[HSE06] orthorhombic FeB (space group #63), +2.4% biaxial strain parallel to (001) (remark: doubtful: the cells may be in different spin or electronic states, so their differences needn't come from the stated change): electronic density of states near the Fermi level (within about 0.2 eV) = 0.206 states/eV per atom, spin polarization ratio near the Fermi energy = -24.45 %, maximum local spin moment = 3.051 μB, E_strain = -0.052 meV atom⁻¹, direction-averaged in-plane stress σip (positive for tension) = 6.039 GPa [experiment: unstrained FeB (Pnma): ordered moment = 1.1 μB (for Fe, 4 K, magnetisation)]
[LDA] monoclinic TiNbVN3 (space group #8): electronic density of states near the Fermi level (within about 0.2 eV) = 0.585 states/eV per atom
[r2SCAN] monoclinic Ca4Au2BiP (space group #10): softest optical mode frequency at q = 0 (negative if unstable) = 31.14 cm⁻¹
[PET-MAD-S 1.6 (machine-learned potential)] ScCu4Cd (space group F-43m), +2.4% biaxial strain in the (110) plane, other dimensions held: softest optical mode frequency at q = 0 (negative if unstable) = 110.7 cm⁻¹
[PBEsol] TiTaC2 (space group P4mm): ρph(300 K) in the ab plane = 16.36 μΩ·cm, phonon-limited electrical resistivity ρc at 300 K = 15.21 μΩ·cm, e-ph coupling constant = 0.501, electron mean free path (EMFP) at 300 K = 6.465 nm
[r2SCAN] tetragonal Cs2TeF4Br2 (space group #139): maximum zone-centre phonon frequency ω_max of the modelled cell = 477.4 cm⁻¹
[rVV10] cubic TaCu3 (space group #221), cell parameters taken from VCu3: electronic density of states near the Fermi level (within about 0.2 eV) = 1.452 states/eV per atom, average Fermi velocity = 2.439 10⁵ m/s
[HSE12] orthorhombic BaCaZnBi2 (space group #36), (001) plane strained biaxially by +1.5%, remaining dimensions unchanged: theoretical band gap Eg = 0.56 eV
[rev-vdW-DF2] NbNi3 (space group Pmmn): electronic density of states near the Fermi level (within about 0.2 eV) = 0.667 states/eV per atom
[r2SCAN] rhombohedral Ca3La4O9 (space group #155) (remark: without LO-TO splitting): highest Γ-point phonon frequency = 594 cm⁻¹
[PBEsol] tetragonal TiVCo2Sb2 (space group #115): softest optical mode frequency at q = 0 (negative if unstable) = 91.57 cm⁻¹
[PBEsol] monoclinic Na4Ni3Pd3 (space group #8): average distance from Pd to its 4 nearest neighbors = 2.480 Å, average distance from Ni to its 4 nearest neighbors = 2.394 Å